crystal; space group; system; theory; remark; volume [Å3/atom]; measured
HfZr2GeO8; Pmm2; -; SevenNet-0 (machine-learned potential); -; 11.3; -
Ge3C; P3m1, #156; -; MACE-MPA-0 (machine-learned potential); -; 17.3; -
diamond-structure Pb; -; -; SevenNet-0 (machine-learned potential); -; 44.5; Pb (Fm-3m): volume = 30.33 Å³/atom (diffraction)
B2NP; P3m1; +1% uniaxial strain along [0001]; r²SCAN; -; 8.9; -
Ru3HgC; Pm-3m; -2% uniaxial strain along [110]; PBEsol; doubtful; 13.3; -
AuCd; P-6m2; -; r²SCAN; -; 19.2; AuCd (Pm-3m): volume = 18.30 Å³/atom (diffraction)
KLuAg8Sb4; C2/m, #12; at p = 6 GPa; PBE; -; 20.8; -
HfPtSe4; P2/m, #10; -; PBE+D3(BJ); -; 22.4; -
Cd2Zn2Se3Te; Pm; -; vdW-DF; -; 30.2; -
HfZrSiGe; Pm, #6; -; PBEsol; -; 17.5; -
AlIn2GaN2As2; P2, #3; -0.8% axial strain in the [010] direction; MACE-MPA-0 (machine-learned potential); -; 18.8; -
1T-NbTe2; P-3m1, #164; -; optB88-vdW; -; 28.3; NbTe2 (C2/m): volume = 26.20 Å³/atom (diffraction)
MgZn4S5; R3m, #160; -; LDA; -; 19.3; -
NiAgCu2; I-4m2, #119; -2.4% axial strain in the [110] direction; LDA; -; 11.9; -
EuMnO2; R-3m; +1% biaxial strain in the (0001) plane; MACE-MPA-0 (machine-learned potential); not the ground state; 14.2; -
Cd4Te3Se; P-43m, #215; -; PBE+D3(BJ); -; 33.5; -
ZrTi2VC4; Pmmm; -; vdW-DF-cx; -; 10.4; -
Sr2Fe2Ni5F18; P-1, #2; -; PBE+U; -; 12.6; -
sulvanite Cu3NbS4; P-43m, #215; -; PBEsol; -; 19.9; volume = 20.80 Å³/atom (294 K, diffraction)
NaLaZr2O6; Imm2, #44; -; MACE-MPA-0 (machine-learned potential); -; 13.9; -
Mn6AgZnN2; P4/mmm, #123; +0.8% axial strain in the [100] direction; MACE-MPA-0 (machine-learned potential); -; 11.8; -
YGaO3; P6_3/mmc, #194; -; r²SCAN; -; 12.4; -
PbCoSO; Cmcm; -; PBE; -; 17.9; -
K2NaAlAs2; Ibam, #72; -; PBE+D3; -; 27.0; -